Q: What does r2SCAN+rVV10 give for AgInSe4Zn2 (I-42m)?
A: The average volume per atom is 25 A^3/atom.

Task: estimate the r2SCAN+rVV10 result for MnS2Sn (Pmn21).
Answer: average volume per atom 23 A^3/atom

Q: What does r2SCAN+rVV10 give for O5SiSn2Zn (P21)?
A: The average volume per atom is 16 A^3/atom.

Task: estimate the r2SCAN+U result for AlFe3Li4Mn8O16 (Pm).
Answer: average volume per atom 12 A^3/atom

Task: estimate the r²SCAN result for LaMg3N3 (Pnma) (non-spin-polarized).
Answer: average volume per atom 14 A^3/atom

Q: What does r2SCAN+rVV10 give for Ti3S4F (P1)?
A: The average volume per atom is 17 A^3/atom.

Q: What does r2SCAN+rVV10 give for AlOPZn (Pca21)?
A: The average volume per atom is 16 A^3/atom.

Q: What does r²SCAN give for La3Sn (Pm-3m)?
A: The average volume per atom is 32 A^3/atom.
Measurements on it find a volume of 33.65 Å³/atom (diffraction).

Task: estimate the r²SCAN result for AuBiW5 (P3m1).
Answer: average volume per atom 19 A^3/atom

Task: estimate the r²SCAN result for LaHf4Mo2 (C2/m) (no spin).
Answer: average volume per atom 22 A^3/atom

Task: estimate the r2SCAN+rVV10 result for Bi2NbSb (P1).
Answer: average volume per atom 29 A^3/atom

Task: estimate the r²SCAN result for Ge3LaSc2 (Cmcm).
Answer: average volume per atom 22 A^3/atom

Q: What does HSEsol give for F2HgRb (P-1)?
A: The average volume per atom is 22 A^3/atom.

Q: What does r2SCAN+rVV10 give for AgAuH2O2 (Pca21)?
A: The average volume per atom is 12 A^3/atom.

Q: What does r2SCAN+rVV10 give for CuNbSbSi (P4mm)?
A: The average volume per atom is 16 A^3/atom.

Q: What does r²SCAN give for FeGeSn2 (P-3m1)?
A: The average volume per atom is 26 A^3/atom.

Q: What does r2SCAN+rVV10 give for In2Se5Zn2 (Pc)?
A: The average volume per atom is 25 A^3/atom.

Q: What does r2SCAN0 give for Cs2LiCl3 (Pnma)?
A: The average volume per atom is 33 A^3/atom.

Task: estimate the r²SCAN result for CuTi2S4 (Pm).
Answer: average volume per atom 18 A^3/atom
When CuTi2S4 (Fd-3m) is measured, the volume is 17.89 Å³/atom (293 K, diffraction).

Q: What does optB86b-vdW give for Cl4Cu3Te4 (Cmce)?
A: The average volume per atom is 27 A^3/atom.

Task: estimate the r2SCAN+rVV10 result for HMnO5Sc2 (P1).
Answer: average volume per atom 11 A^3/atom

Q: What does HSE give for Li2FeP4O12 (Pnna)?
A: The average volume per atom is 12 A^3/atom.

Task: estimate the r2SCAN+U result for Cs3FeI3Br2F (Pc).
Answer: average volume per atom 41 A^3/atom

Task: estimate the r²SCAN result for CuSi3 (R-3m).
Answer: average volume per atom 18 A^3/atom